Computed values

## orthorhombic perovskite calcium titanate, substitutional Co impurity at the Ca site, 1 in 8
CAM-B3LYP results
remark: doubtful
theoretical largest spacing between adjacent energy levels near the Fermi level: 6.569 eV
experimental value: undoped CaTiO3 (Pnma): band gap = 3.4 eV (single crystal)